First-principles data

Within hybrid DFT (HSE06), a neutral Zn antisite on the Cd site (Zn(Cd)) (site 1 of 4) in Cd4HgZn3Se8 in #156 (48-atom cell) is found to have a calculated largest energy gap near the Fermi level of 1.143 eV and a calculated occupied-unoccupied gap of 1.143 eV.
Zr2WMoC4 in #10 was studied in rev-vdW-DF2, where its near-Fermi-level density of states (DOS, window half-width ≈ 0.4 eV) equals 0.317 states/eV per atom.
Within DFT (PBEsol), lanthanum lutetium oxide in #156 is found to have an E_form of -3.51 eV atom⁻¹.
A neutral missing W atom (v(W)) (site 4 of 4) in W4MoS10 in #160 (45-atom cell, from the pure elements) was studied in TM (remark: doubtful: it includes the strain energy of another functional's geometry), where its energy of formation equals 6.11 eV.
Hf3C2Sb in #194 was studied in DFT (r2SCAN), where its near-Fermi-level density of states (DOS, window half-width ≈ 0.4 eV) equals 0.327 states/eV per atom.
KRbSn2S2O in C2/m was studied in r²SCAN0, where its calculated band-gap energy equals 2.21 eV.
Zr4TiC4N in #44 was studied in PET-OMat-S (machine-learned potential), where its K_0 equals 223 GPa.
a LaCuZnGa2(100) slab in #119 (4.3 Å film) was studied in DFT (LDA), where its E_vac − E_F equals 4.09 eV.
Within DFT (PBEsol), Cr at the Ru position (Cr(Ru)) in Ru2B3 in #194 (1 in 16) is found to have a near-Fermi-level density of states (DOS, window half-width ≈ 0.4 eV) of 0.224 states/eV per atom.
CoF2 in Pa-3 was studied in hybrid DFT (HSE06) (remark: not the ground state), where its largest single-site spin moment (m_max) equals 2.787 μB. As measured, CoF2 (rutile, P42/mnm) has an ordered moment of 2.57 μB (powder, for Co, neutron diffraction).
A nanosheet of Ta2W2O11 in #166 (1 layer) was studied in r²SCAN+D3(BJ), where its energy of cleavage equals 0.58 J m-2.
a CaNiGa2(001) slab in #63 (10.3 Å film) was studied in optPBE-vdW, where its near-Fermi-level density of states (DOS, window half-width ≈ 0.2 eV) equals 0.533 states/eV per atom.